First-principles data

## MgBaGe (P4/nmm, tetragonal)
HSE12+SOC results
theoretical band gap: 0.0 eV

## Cu8NiTi3 (P-3m1, trigonal)
BEEF-vdW results
volume: 13 Å³/atom

## Al4InSb4P (Cm, monoclinic)
DFT-r2SCAN results
volume: 28 Å³/atom

## Sn4Pt2Pd (Cm, monoclinic)
DFT-r2SCAN results
mean distance from Pd to its 8 nearest neighbours: 2.812 Å
mean distance from Pt to its 8 nearest neighbours: 2.800 Å

## LiZn2GaO4 (I-42m)
DFT-HSE06 results
energy of formation: -1.8 eV/atom

## RhMo2V3 (P4/mmm, tetragonal), in the Ta3Mo2Rh lattice
DFT-r2SCAN results
density of states within about 0.2 eV of the Fermi level: 0.856 states/eV per atom
Drude plasma energy (mean over directions): 3.205 eV
Drude plasma energy (in the basal plane): 3.426 eV
Drude plasma energy (along c): 2.708 eV
resistivity times mean free path, ρλ (mean over directions): 15.66 10⁻¹⁶ Ω m²
resistivity times mean free path, ρλ (in the basal plane): 13.58 10⁻¹⁶ Ω m²

## BN (F-43m, cubic), +3.6% strain along [001], no Poisson relaxation
DFT-HSE06 results
mean distance to the nearest neighbour: 1.576 Å
shortest distance from N to its first shell of neighbours: 1.576 Å
longest distance from N to its first shell of neighbours: 1.576 Å

## GaIn4As4Sb (R3m, rhombohedral)
PET-OMat-S (machine-learned potential) results
volume: 30 Å³/atom

## Mo3Te2SSe3 (Cm)
r²SCAN+rVV10 results
mean distance from S to its 3 nearest neighbours: 2.405 Å
mean distance from Te to its 3 nearest neighbours: 2.720 Å

## antifluorite Mg2Ge
DFT-PBEsol results
bulk modulus: 53 GPa
experimental value: bulk modulus 54.6 GPa (single crystal, from measured single-crystal elastic constants)

## SrNi2In2 (I4/mmm)
DFT-HSE06 results
elastic constant C33: 92.44 GPa
elastic constant C44: 29.09 GPa
Poisson's ratio (Hill average): 0.347
longitudinal speed of sound in a polycrystal: 3.822 km/s
transverse speed of sound in a polycrystal: 1.848 km/s
elastic Debye temperature: 224.1 K

## wurtzite GeC
PBE0 results
theoretical smallest direct gap: 4.713 eV

## Nb2TaTiC2 (P3m1, trigonal)
DFT-PBEsol results
density of states within about 0.2 eV of the Fermi level: 0.720 states/eV per atom
Drude plasma energy (mean over directions): 3.124 eV
Drude plasma energy (along c): 2.951 eV
resistivity times mean free path, ρλ (mean over directions): 14.01 10⁻¹⁶ Ω m²
resistivity times mean free path, ρλ (in the basal plane): 13.69 10⁻¹⁶ Ω m²
resistivity times mean free path, ρλ (along c): 14.70 10⁻¹⁶ Ω m²

## MgInGa4O8 (F-43m)
DFT-PBEsol results
lowest optical phonon at the zone centre (negative if imaginary): 124.4 cm⁻¹

## GeMg4SeTe4 (I4/mmm, tetragonal), under an applied pressure of 4 GPa
DFT-HSE06 results
theoretical band gap: 1.1 eV

## Sn2GeSiO8 (C2/m, monoclinic)
DFT-HSE06 results
theoretical smallest direct gap: 3.412 eV

## SnInRbBr6 (P312, trigonal)
DFT-r2SCAN results
energy of formation: -1.3 eV/atom

## Zn2CoY3 (P4/mmm, tetragonal)
DFT-HSE06 results
transverse speed of sound in a polycrystal: 2.678 km/s
elastic Debye temperature: 313.8 K

## CoCa3C4 (C2/m, monoclinic), +0.5% biaxial strain parallel to (100)
PET-OMat-S (machine-learned potential) results
remark: doubtful: it relaxed to a cell whose proportions differ from the given one's by over 8%; without LO-TO splitting
top optical phonon: 1633 cm-1

## ZnMg2O3 (P-3m1, trigonal)
DFT (LDA) results
volume: 9 Å³/atom

## Ag3BaGe (I4mm, tetragonal)
DFT-PBEsol results
density: 7.713 g/cm³
mean distance to the nearest neighbour: 2.751 Å
lattice constant a: 4.763 Å
lattice constant c: 10.13 Å
mean distance from the Ge site to its 5 nearest neighbours: 2.585 Å

## LuNa3O3 (Pm-3m, cubic)
DFT-PBEsol results
hole mass (harmonic mean over directions): 0.652 m_e
shear modulus (Hill average): 62.36 GPa
Young's modulus (Hill average): 152.9 GPa
elastic constant C11: 200.6 GPa
elastic constant C12: 39.04 GPa

## LaAlSeS (Pm)
TPSS results
energy of formation: -1.4 eV/atom

## Pt2Mo-type Ni2Mo (Immm, orthorhombic)
DFT-r2SCAN results
phonon-limited resistivity at 300 K: 16 μΩ cm